DFT results

r²SCAN+D3(BJ)-ATM predicts that NaCl-type strontia has an ε(0) of 16.5. Experiment gives SrO (Fm-3m) a static permittivity of 13.3 (273 K, dielectric measurement at 2 MHz). HSE predicts that Al$_2$CuNiCo (space group P3m1) (applied [0001]–[1-100] shear of +3%) has a lowest ω$_{opt}$(Γ) (< 0 if imaginary) of 158.8 cm^-1. evGW@r²SCAN predicts that GaCsPH (space group P3m1) has a theoretical E$_g$ of 2.91 eV. GGA-PBEsol predicts that pyroxene-type GaBiO$_3$ (+2.4% strain applied along the [001] axis) has a strain energy of 1.548 meV atom⁻¹ and a σ$_{uniaxial}$ (tensile > 0) of 1.494 GPa.